Computed values

## HfTa3C4 (Cmmm)
HSE06 results
computed VBM–CBM gap: 0.00 eV

## Mn2GeSe4 (Cmmm, no. 65)
HSE06 results
remark: not the ground state; doubtful
computed VBM–CBM gap: 0.37 eV

## TaZr2Te6 (P-3m1, no. 164)
HISS+SOC results
computed VBM–CBM gap: 0.00 eV

## BaSr2Bi2 (P-3m1)
LDA+SOC results
computed VBM–CBM gap: 0.24 eV

## calcium pyrovanadate (P-1, no. 2), uniaxially strained by -1.5% along [010]
PBEsol results
computed VBM–CBM gap: 2.87 eV
lab value: unstrained Ca2V2O7 (P-1): band gap = 2.67 eV (powder, UV-visible absorption edge)

## BiSbTe2S (P2/m)
MS1 results
computed VBM–CBM gap: 0.25 eV

## ZrNb2ReS8 (P3m1, no. 156), +0.8% biaxial strain parallel to (0001)
rVV10 results
computed VBM–CBM gap: 0.00 eV

## ZrTi (P-6m2), 3 + 3 superlattice
HSE12 results
computed VBM–CBM gap: 0.00 eV

## Cs2Pb2O3 (I213, no. 199)
evGW0@PBEsol results
computed VBM–CBM gap: 2.70 eV

## TiSi4C5 (P3m1, no. 156)
PBEsol results
computed VBM–CBM gap: 1.03 eV

## Se4I4Br3Cl (P1, no. 1)
evGW@r²SCAN results
computed VBM–CBM gap: 2.53 eV

## Ag2AlBS4 (I-4, no. 82)
evGW0@PBEsol results
computed VBM–CBM gap: 3.11 eV

## α-gallium nitride, uniaxially strained by +2.4% along [1-100]
WC results
computed VBM–CBM gap: 1.76 eV
lab value: unstrained GaN (P63mc): band gap = 3.44 eV (direct)

## MgCd3Te4 (Pmm2)
HSE06 results
computed VBM–CBM gap: 1.92 eV

## HfZrTiTeS5 (P1)
DD-RSH-CAM results
computed VBM–CBM gap: 1.01 eV

## SrZnInCd2 (C2, no. 5)
r²SCAN+rVV10+SOC results
computed VBM–CBM gap: 0.00 eV

## Zr3S5Te (P3m1, no. 156), uniaxially strained by +1.5% along [11-20]
HSE06+D3(BJ) results
computed VBM–CBM gap: 0.00 eV

## RbKPdBr4 (Pmmm, no. 47), +3.38% [001]/[100] shear strain
PBEsol+DMFT results
computed VBM–CBM gap: 1.30 eV

## In5Sb3Te3 (Pmm2)
rMS-RPBEl results
remark: doubtful: the gap is so narrow that the bands may be crossed or inverted
computed VBM–CBM gap: 0.07 eV

## CuInSiO4 (Imma, no. 74)
HSE06 results
computed VBM–CBM gap: 1.59 eV

## Nb4Mo3Ni (Pmmm, no. 47)
LDA results
computed VBM–CBM gap: 0.00 eV

## CsCdSb (P4/nmm)
r²SCAN results
computed VBM–CBM gap: 0.00 eV

## LaPdGaSi (R3m, no. 160)
HSE06 results
computed VBM–CBM gap: 0.00 eV

## SnSi7 (P-4m2, no. 115), +1% biaxial strain parallel to (001)
TPSS results
computed VBM–CBM gap: 0.29 eV

## V4AuSnC2 (P-6m2)
HSE06 results
computed VBM–CBM gap: 0.00 eV

## ScGa2AlN4 (R-3m)
HSE06 results
computed VBM–CBM gap: 2.69 eV

## LaSc3GaN5 (R3m)
HSE06 results
computed VBM–CBM gap: 0.82 eV

## In3AlP3As (Amm2, no. 38), at the lattice parameters of Ga3AlP3As
HSE06 results
computed VBM–CBM gap: 1.74 eV

## Sn2P2Te5 (P-3m1, no. 164), at the lattice parameters of Ge2P2Te5
sX-LDA results
computed VBM–CBM gap: 0.00 eV

## Zn3SSe2 (Cc, no. 9)
GW (G₀W₀@r²SCAN) results
computed VBM–CBM gap: 2.87 eV

## LaCaSi4 (I-4m2, no. 119), at the lattice parameters of SrCaSi4
LDA results
computed VBM–CBM gap: 0.00 eV

## TaTiAu8 (Cmmm, no. 65)
HSE06 results
computed VBM–CBM gap: 0.00 eV